SiO2 (C2, #5), -1% uniaxial strain along [010] by BKS (force field) → atomic volume 17.6 Å³/atom [experimental value: unstrained SiO2 (P3221): volume = 12.55 Å³/atom (diffraction)]
HfZr3CN3 (Amm2), -3.6% uniaxial strain along [001] by PBEsol → atomic volume 11.6 Å³/atom